We ran DFT (r2SCAN) on Ir6Zn5Si [Immm] and found that its ρ_calc is 15.59 g cm⁻³, its decomposition energy (negative if stable) is 4 meV/atom, its cohesion energy is 4.89 eV atom⁻¹ and its total density of states (TDOS) at E_F is 0.32 per eV per atom.

We ran DFT (r2SCAN) on CoRu3In [Cm, #8] and found that its modulus of rigidity (G) is 88 GPa and its Young modulus is 229 GPa.

We ran r2SCAN+rVV10 on CsBa2As5 [Cmc21, #36] and found that its compression modulus is 34 GPa.

When Be26PdSe27 [F-43m, #216] is calculated with HSEsol (remark: the magnetic order is undecided), the net magnetization is 0.0 Bohr magnetons per atom.

When Hg3BeTe4 [I-42m, #121] is calculated with DFT (r2SCAN), the ρ_calc is 7.36 g cm⁻³, the decomposition energy (negative if stable) is 18 meV/atom and the cohesion energy is 2.03 eV atom⁻¹.

When strontium oxyorthosilicate (Sr3SiO5) [P4/ncc, #130] is calculated with DD-r2SCANH with spin-orbit coupling, the offset of the lowest direct gap above the band gap computed with DD-r²SCANH is 0.02 eV.

We ran DFT (r2SCAN) on the (10-10) Nb2MnFe3 surface [P63/mmc, #194] (slab: large) and found that its adsorption energy E_ads of H at the r2SCAN level is -1.083 eV.

When the (11-23) Hf3Ru4In surface [R-3m, #166] is calculated with DFT (r2SCAN), the surface energy σ is 2.5 J/m^2.

We ran hybrid DFT (HSE06) on NaNb3O8 [Ibam] and found that its calculated electronic band gap is 3.8 eV.

When RbSbTe2 [R-3m, #166] is calculated with G₀W₀@r2SCAN (with r2SCAN's spin-orbit coupling added), the calculated direct bandgap E_g,dir (G0W0 with SOC) is 1.58 eV and the calculated difference between the direct and fundamental band gaps (G0W0+SOC) is 0.43 eV.

We ran DFT (r2SCAN) on ScIr3B2 [P6/mmm, #191] and found that its modulus of rigidity (G) is 151 GPa and its Young modulus is 383 GPa.

When the (012) Sb8Se9S3 surface [P-1, #2] is calculated with r2SCAN+rVV10, the surface energy σ is 0.3 J/m^2.

We ran DFT (r2SCAN) on Sc5Ir3 [P63/mcm, #193] and found that its modulus of rigidity (G) is 30 GPa and its Young modulus is 82 GPa.

When the (001) HgIn4Se3 surface [Pmn21, #31] is calculated with r2SCAN+rVV10, the surface energy σ is 0.4 J/m^2.

When the (001) C3H3O3N7 surface [P-1, #2] is calculated with r2SCAN+rVV10, the surface energy σ is 0.1 J/m^2.

We ran DFT-PBEsol on Ti3MoC3 [Cmcm] and found that its ΔE_f is -0.7 eV atom⁻¹.

When the (11-21) MnRhAs surface [P-62m, #189] is calculated with RPBE, the DFT (RPBE) adsorption energy for O* is 0.073 eV.

When aluminium monosulfide (AlS) [P63/mmc, #194] (face: (2 1 3)) is calculated with a learned potential, on slabs that it relaxed and DFT didn't, the Wulff-averaged surface energy from slabs optimized by a machine learning interatomic potential without DFT relaxation is 0.27 J/m^2, the surface area share of the dominant form in the equilibrium morphology (slabs relaxed by ML potential, not DFT) is 80 %, the flatness of the Wulff polyhedron based on surface slabs relaxed only with a machine-learned force field is 7.38, the Wulff shape elongation (MLIP-relaxed slabs, no DFT relaxation) is 1, the equilibrium morphology sphericity (slabs optimised by ML potential, not by DFT) is 0.52 and the proportion of the equilibrium habit covered by {213} faces, based on MLP-relaxed slabs without DFT re-relaxation is 13 %.

We ran DFT (r2SCAN) on the (221) Y2MgCu2 surface [P4/mbm, #127] and found that its surface energy σ is 1.2 J/m^2.

We ran r2SCAN+rVV10 on Hg2CdO2(SO4) [P-1] and found that its ρ_calc is 7.40 g cm⁻³, its decomposition energy (negative if stable) is -22 meV/atom and its cohesion energy is 3.45 eV atom⁻¹.

When the (010) RuIrO4 surface [Cmmm, #65] is calculated with RPBE, the E_ads of OH (RPBE) is 0.15 eV, the E_ads of OOH (RPBE) is 3.09 eV and the E_ads(OH) − E_ads(OOH) (RPBE) is -2.936 eV.

We ran DFT (r2SCAN) on the (10-11) surface of Fe3Al2Ge [P63/mmc] and found that its vacuum work function is 4.2 eV.

When SrAl2O4 [P21] is calculated with hybrid DFT (HSE06), the calculated electronic band gap is 5.9 eV. Measurements on it find an optical gap of 6.5 eV (onset of fundamental absorption in VUV spectra).

We ran RPBE on the (001) YMn2Ge2 surface [I4/mmm, #139] and found that its DFT (RPBE) adsorption energy for O* is -1.34 eV, its DFT (RPBE) adsorption energy for N* is -0.36 eV and its ΔE_N* − ΔE_O* (RPBE) is 0.975 eV.

When the (010) KNaGeO3 surface [Pna21, #33] is calculated with DFT (r2SCAN), the surface energy σ is 0.5 J/m^2.

When lead metaantimonate (PbSb2O6) [P-31m, #162] is calculated with hybrid DFT (HSE06), the calculated smallest direct gap is 3.75 eV and the calculated E_g^SOC is 3.21 eV. Measurements on PbSb2O6 (P-31m) find an optical gap of 3.54 eV (taking the edge as indirect, at an unstated temperature, by diffuse reflectance, on a powder).

We ran DFT (r2SCAN) on antiperovskite Ca3PbN and found that its net magnetization is 0.1 Bohr magnetons per atom.

We ran DFT (r2SCAN) on Cu3PSe3S [Cm, #8] and found that its modulus of rigidity (G) is 32 GPa and its Young modulus is 83 GPa.

We ran HSEsol on indium(II) sulfide (InS) [I4/mmm, #139] and found that its ΔE_f is -0.6 eV atom⁻¹. In the lab, InS (Pnnm) shows a formation enthalpy of -33 kcal/mol, or -0.716 eV/atom (298 K).

We ran RPBE on the (310) Pd4CuAl surface [C2/m, #12] and found that its E_ads of CO (RPBE) is -1.21 eV.

We ran r2SCAN+rVV10 on Zr2Ag [I4/mmm, #139] and found that its ΔE_f is -0.1 eV atom⁻¹.

When Cs2BaNb2O7 [Fmm2, #42] is calculated with DFT (r2SCAN), the ΔE_f is -2.8 eV atom⁻¹.